Calculated properties

We ran DFT-LDA on a nanosheet of AsSSbTe$_{2}$ (+3.2% equibiaxial in-plane strain) and found that its calculated minimum vertical band gap is 0.846 eV. We ran HSE06@PBE on O$_{6}$SnSr$_{2}$Zr (space group I4/m, #87) (+0.8% strain applied along the [001] axis) and found that its calculated minimum vertical band gap is 5.997 eV. Experimentally, AlN (P63mc) has a band gap of 6.2 eV (wurtzite, 300 K, direct). When wurtzite AlN (space group P6$_{3}$mc, #186) is calculated with HSE06 hybrid DFT, the calculated minimum vertical band gap is 5.553 eV. Experimentally, unstrained S2Sn (P-3m1) has a smallest direct gap of 2.88 eV (optical measurement). We ran HSE06@PBE on 2H-S$_{2}$Sn (-3.6% strain applied along the [1$\bar{1}$00] axis) and found that its calculated minimum vertical band gap is 2.664 eV. We ran PBE0 on O$_{9}$Pb$_{3}$SnTi$_{2}$ (space group Cm, #8) ((001) biaxial strain, ε = +1.5%) and found that its calculated minimum vertical band gap is 4.114 eV. We ran WC on CaGa2As2 (space group P21/c) (on the lattice of BaGa2As2) and found that its calculated minimum vertical band gap is 1.059 eV. When AlO$_{6}$ScY$_{2}$ (space group R3, #146) is calculated with r2SCAN meta-GGA, the calculated minimum vertical band gap is 5.034 eV. When O$_{5}$SbTa (space group Cmmm, #65) (under an applied pressure of 20 GPa) is calculated with GGA-PBE, the calculated minimum vertical band gap is 1.021 eV. When Al$_{5}$BN$_{6}$ (space group R3, #146) (+2.4% [0001] uniaxial strain, lateral dimensions fixed) is calculated with HSE06@PBE, the calculated minimum vertical band gap is 5.620 eV. We ran HSE06@PBE on Ba$_{2}$HfO$_{6}$Pb (space group P4/mmm, #123) and found that its calculated minimum vertical band gap is 2.181 eV. Experiment gives GeO2 (P3221) a band gap of 6.6 eV (hexagonal, quartz type). We ran HSE06 hybrid DFT on alpha-quartz GeO2 (space group P3221) and found that its calculated minimum vertical band gap is 5.181 eV. When Co$_{2}$MgO$_{4}$ (space group Pmmn, #59) is calculated with r2SCAN meta-GGA, the calculated minimum vertical band gap is 1.475 eV. We ran revPBE on BInN$_{2}$ (space group P3m1, #156) (under an applied pressure of 4 GPa) and found that its calculated minimum vertical band gap is 0.854 eV. We ran GW (G0W0 from PBE) on Al$_{2}$PSb (space group P3m1, #156) (-1% strain applied along the [11$\bar{2}$0] axis) and found that its calculated minimum vertical band gap is 0.989 eV. Experiment gives Al0.5In0.5N (alloy, wurtzite, P63mc) an optical gap of 2.56 eV (film, sputtered on sapphire, degenerate n-type 10^20-10^21 cm-3, Burstein-Moss shifted). When AlInN$_{2}$ (space group P3m1, #156) is calculated with B3LYP, the calculated minimum vertical band gap is 2.064 eV. We ran HSE06 hybrid DFT on Al$_{2}$InN$_{4}$Y (space group P$\bar{4}$2m, #111) and found that its calculated minimum vertical band gap is 3.150 eV.